DFT (LDA) gives PbCdSe2 (space group P3m1) a mean electron mass of 0.32 m_e.
DFT (r2SCAN) predicts that orthorhombic tridymite (silicon dioxide) (space group C2221) (+0.5% uniaxial strain along [100]) has a calculated smallest direct gap of 6.160 eV. As measured, unstrained SiO2 (P42/mnm) has an optical gap of 8.75 eV (single crystal, 290 K, optical absorption threshold).
hybrid DFT (HSE06) predicts that a two-dimensional (2D) nanosheet of ZnCdCl4 has an electron affinity of 3.06 eV.
DFT (PBE) gives Ca3Mg3FeP4 (space group P63mc) a volume of 20.5 Å³/atom.
DFT (LDA) predicts that ZrSi2O6 (space group C222) (remark: doubtful) has a hole mass (harmonic mean over directions) of 1.957 m_e.
DFT (PBEsol) gives rock-salt carborundum (space group Fm-3m) an energy of formation of 0.38 eV/atom. Measurements on SiC (cubic, beta, F-43m) find a formation enthalpy of -65.3 kJ/mol (298.15 K).
PET-OMat-S (machine-learned potential) gives hexagonal titanium diboride (remark: without LO-TO splitting) a top optical phonon of 884 cm-1.
DFT (PBEsol) gives CuSnF6 (space group R-3) (-1% uniaxial strain along [0001]) a lattice constant a of 5.215 Å, a lattice constant c of 13.72 Å, a density of 4.566 g/cm³, a mean distance to the nearest neighbour of 1.992 Å, a shortest distance from Sn to its first shell of neighbours of 1.991 Å and a longest distance from Sn to its first shell of neighbours of 1.991 Å. Measurements on unstrained CuSnF6 (R-3) find a = 5.13, c = 13.82 Å (diffraction).